DFT results

DFT (PBE) run on orthorhombic CuAgGeO3 in Pmm2 finished: magnetization M = 0.0 μ_B/atom
DFT (PBEsol) run on tetragonal Pt6ZnSn in P4/mmm, uniaxial [001] strain of +2.4%, laterally clamped finished: density of states within about 0.2 eV of the Fermi energy = 0.712 states/eV per atom, energy relative to the unstrained structure = 8.909 meV/atom, longitudinal stress in uniaxial tension (+) or compression (−) = 7.318 GPa
rev-vdW-DF2 run on VHfCN in R3m finished: density of states within about 0.2 eV of the Fermi energy = 0.464 states/eV per atom, average v_F = 3.881 10⁵ m/s
r2SCAN meta-GGA run on WAsBr, sheet, +1% biaxial strain in its plane (remark: doubtful) finished: electron affinity χ = 5.1 eV
optB88-vdW run on tetragonal TiHfCN in P4/mmm, (001) biaxial strain, ε = +1% finished: density of states within about 0.2 eV of the Fermi energy = 0.297 states/eV per atom, average v_F = 6.591 10⁵ m/s, energy relative to the unstrained structure = 4.424 meV/atom, ⟨σ_∥⟩ (tension positive) = 6.216 GPa
DFT (PBE) run on Bi4Te3Se3, sheet, +2.25% biaxial strain in its plane finished: average nearest-neighbor distance = 2.997 angstrom, thickness d from the bottommost to the topmost atom = 7.274 angstrom, minimum first-shell distance around Se = 2.886 angstrom, maximum first-shell bond length around selenium = 3.170 angstrom
DFT (PBE) run on thortveitite-type indium disilicate finished: average volume per atom = 12 Å^3/atom [experimental value: volume 11.89 Å³/atom (300 K, diffraction)]
rev-vdW-DF2 run on GeBi2Sb2Te7 in P-3m1, -3% uniaxial strain along [11-20] finished: average volume per atom = 32 Å^3/atom
CHGNet 0.3.0+D3(BJ) (machine-learned potential) run on monoclinic TaNbO5 in Pm, -1.5% strain applied along the [001] axis (remark: doubtful) finished: energy relative to the unstrained structure = 1.152 meV/atom, longitudinal stress in uniaxial tension (+) or compression (−) = -1.710 GPa
HSE06@PBE run on cubic CaF2 (calcium fluoride) in Fm-3m, (001) biaxial strain, ε = -1% finished: theoretical smallest direct gap = 9.822 eV [experimental value: unstrained CaF2 (Fm-3m): smallest direct gap 12.1 eV (far-UV reflectance)]
DFT (PBEsol) run on LaYIn2O6 in P3m1, at 9 GPa finished: reciprocal of the direction-averaged inverse hole effective mass = 3.677 m_0
DFT (PBE) run on rhombohedral ScInN2 in R-3m, (0001) biaxial strain, ε = -2.4% finished: theoretical smallest direct gap = 2.439 eV
MACE-MPA-0 (machine-learned potential) run on monoclinic In3Ga3P2As4 in Pm finished: formation enthalpy = -0.3 eV/atom
MACE-MPA-0 (machine-learned potential) run on MoIrAgCu in P3m1 (remark: without LO-TO splitting) finished: highest phonon wavenumber at q = 0 (without LO–TO splitting) = 197 cm⁻¹
DFT (PBEsol) run on trigonal FeCo2Si6 in P-3m1, uniaxial [0001] strain of +2%, laterally clamped finished: theoretical bandgap energy = 0.0 eV
DFT-LDA run on tetragonal BiInO2S in I4mm finished: D_calc = 8.052 g/cm³, average nearest-neighbor distance = 2.359 angstrom, lattice constant a = 3.696 angstrom, unit-cell edge length c = 11.71 angstrom, mean S-site bond distance (CN = 21) = 3.404 angstrom